1. rhombohedral Cs₈NaAu₆ (space group #148), (123̄2) surface plane: GGA-PBEsol surface energy γ 0.17 J/m2
2. monoclinic Zr₂AlGe (space group #11): r²SCAN e-ph-limited resistivity at 300 K, minimised over current direction 12.65 μΩ cm
3. wurtz-kesterite Cu₂ZnSnS₄: HSE calculated Eg (direct) 1.35 eV, calculated E_gap with SO coupling 1.34 eV
4. Hf2Al4C5 (space group R-3m): the bands' velocities (r²SCAN, with PBEsol's spin-orbit correction) r2SCAN plasma energy including any spin-orbit correction 2.31 eV
5. cubic Ho₃TlN (space group #221): r²SCAN rigidity modulus 72 GPa, Young's modulus (Y) 173 GPa
6. Ca3HgO4 (space group Pmmn), (001) surface: r²SCAN surface energy γ 0.56 J/m2
7. tetragonal LaLuPt (space group #129): r²SCAN+D4 bulk modulus B 74 GPa
8. tetragonal EuMnSbF (space group #129): HSE calculated VBM–CBM gap 1.28 eV
9. Cu2CdSnSeS3 (space group Cm): Boltzmann equation in r²SCAN+rVV10 fractional contribution of intermode tunnelling to κph at T = 300 K from the phonon Boltzmann equation in r2SCAN 1.99 %, κL,max/κL,min at 300 K (r2SCAN, BTE) 1.27, smallest eigenvalue of the κL tensor at 300 K (r2SCAN-BTE) 4.60 W/(m·K), mean relative phonon linewidth at 300 K (BTE, r2SCAN) 2.93 %, average κ_lat (r2SCAN+vdW, 300 K) 5.17 W/(m·K)
10. Ca2AlF7 (space group Pnma): HSE calculated VBM–CBM gap 9.67 eV
11. monoclinic SrSiN₂ (space group #14): DD-r²SCANH with spin-orbit coupling calculated VBM–CBM gap 4.94 eV; vs experimental value: band gap 4.2 eV (powder, diffuse reflectance)
12. monoclinic LiV₃O₈ (space group #11): HSE calculated VBM–CBM gap 2.99 eV
13. orthorhombic NdInO₃ (space group #62): HSE (remark: 4f levels left out) calculated VBM–CBM gap 4.24 eV; vs experimental value: optical gap 4.13 eV (powder, diffuse reflectance)
14. tetragonal Fe₄Pt (space group #87): r²SCAN cell volume per atom 12.6 Å³ per atom
15. monoclinic LiBeBO₃ (space group #14): PBE0 total magnetic moment per atom 0.00 μB per atom
16. chalcopyrite ZnSiAs2 (space group I-42d), (110) surface: r²SCAN+rVV10 ionisation energy 5.38 eV
17. tetragonal BaAgIn₆ (space group #123): r²SCAN bulk modulus B 45 GPa
18. ScCoRu (space group Imma): GGA-PBEsol rigidity modulus 65 GPa, Young's modulus (Y) 176 GPa
19. tetragonal Tl₂MnSnTe₄ (space group #121): r²SCAN+rVV10 maximum on-site magnetic moment 4.39 Bohr magnetons, volume magnetization μ0M 0.00 T, lowest energy among non-FM spin configurations, referenced to FM -17 meV per magnetic atom
20. InSb3Te6 (space group P21/m): r²SCAN+rVV10 a-axis lattice thermal conductivity at 300 K (r2SCAN, phonon BTE) 0.32 W/(m·K), κ_lat,b (300 K, BTE, r2SCAN) 1.00 W/(m·K), lattice thermal conductivity along the c axis at 300 K (BTE, r2SCAN) 0.44 W/(m·K), MFP below which phonons contribute 50% of κ_lat at 300 K (r²SCAN, BTE) 9.7 nm, isotopically pure average lattice thermal conductivity at 300 K (r2SCAN, BTE) 0.56 W/(m·K), fractional four-phonon contribution to the inverse lifetime of heat-carrying phonons at 300 K from Boltzmann transport theory at the r2SCAN level 12.7 %
21. monoclinic Pb₃(AsO₄)₂ (space group #15): HSE heat of formation -1.33 eV/atom; vs experimental value: Pb3(AsO4)2 (phase not stated): formation enthalpy -1780.2 kJ/mol (single crystal, 298.15 K)
22. SmPdGe (space group Pnma): r²SCAN with the coupling to phonons Sommerfeld constant γ from r2SCAN 6.59 mJ/(mol K²)
23. MoSi2-type TaNi₂: r²SCAN heat of formation -0.32 eV/atom
24. rhombohedral Sb₃SiSe₆ (space group #146): r²SCAN cell volume per atom 32.5 Å³ per atom